compound & space group & system & expt. & theory & remark & result \\
\hline
(11-20) GdHg3 surface & P63/mmc, #194 & - & - & r2SCAN meta-GGA & - & surface energy 0.73 J/m2 \\
Na2Mg3F8 & C2/m & - & - & r2SCAN meta-GGA & - & net magnetic moment 0.00 μB/atom \\
Ti3AlC2 & P63/mmc, #194 & temperature: 300 & - & a constant relaxation time in r2SCAN & - & Seebeck coefficient without doping at 300 K 12 μV/K \\
FePt3 & P-6m2, #187 & - & FePt3 (Pm-3m): volume 14.42 Å³/atom (diffraction) & r2SCAN meta-GGA & - & volume 14.7 Å³/atom \\
(10-1) MnFeGe2 surface & P21, #4 & - & - & r2SCAN meta-GGA & - & surface energy 0.83 J/m2 \\
Ca2BeSi2O7 & P-421m & - & - & r2SCAN meta-GGA & - & calculated band gap 5.80 eV \\
anti-Ruddlesden-Popper Sr4Sb2O & I4/mmm, #139 & - & - & r2SCAN+rVV10 & - & volume 30.2 Å³/atom \\
(10-11) V4GaC2 surface & P63/mmc, #194 & - & - & r2SCAN meta-GGA & - & work function 4.11 eV \\
Sm3Co2Ge3 & Cmcm, #63 & - & - & PBEsol+DMFT at 600 K with a fixed double counting & 4f levels left out & magnetic ions' share of the states at the poorer edge of the gap by DMFT, taken as 0 if there is no gap or a wide band sets it 0.00 % \\
Fe6CoGe & R-3m, #166 & - & - & r2SCAN meta-GGA & - & net magnetic moment 2.15 μB/atom \\
Ti6PdIn & Pm-3 & (100) surface & - & r2SCAN meta-GGA & - & surface energy 1.85 J/m2 \\
Rb3LiPb4 & Cmcm & - & - & r2SCAN meta-GGA & - & density 5.72 g/cm³; energy above competing phases -18 meV/atom; cohesive energy 2.26 eV/atom \\
(10-17) NaScTe2 surface & R-3m, #166 & - & - & r2SCAN meta-GGA & - & surface energy 0.35 J/m2 \\
Ca2Ta5O9 & P4/mmm, #123 & - & - & r2SCAN meta-GGA & - & volume 12.6 Å³/atom \\
(011) K2P2S6 surface & Immm, #71 & - & - & r2SCAN+rVV10 & - & surface energy 0.19 J/m2 \\
(110) ZrSnO4 surface & Cmmm, #65 & - & - & r2SCAN meta-GGA & - & surface energy 1.37 J/m2 \\